| Compound | Space group | System | Theory | Result | expt. |
|---|---|---|---|---|---|
| strontium disilicide (SrSi₂) | R3̄m, #166 | - | r²SCAN | resistivity times mean free path, ρλ (in the basal plane) 65.59 10⁻¹⁶ Ω m²; resistivity times mean free path, ρλ (along c) 56.56 10⁻¹⁶ Ω m²; Poisson's ratio (Hill average) 0.199; longitudinal speed of sound in a polycrystal 6.166 km/s; transverse speed of sound in a polycrystal 3.781 km/s; elastic Debye temperature 425.5 K | SrSi2 (P4332): Debye temperature = 380 K (polycrystal, from elastic constants, quoted from Hashimoto et al.) |
| cesium silver antimony chloride double perovskite | - | at 6 GPa | DFT-LDA | hole mass (harmonic mean over directions) 0.304 m_e | - |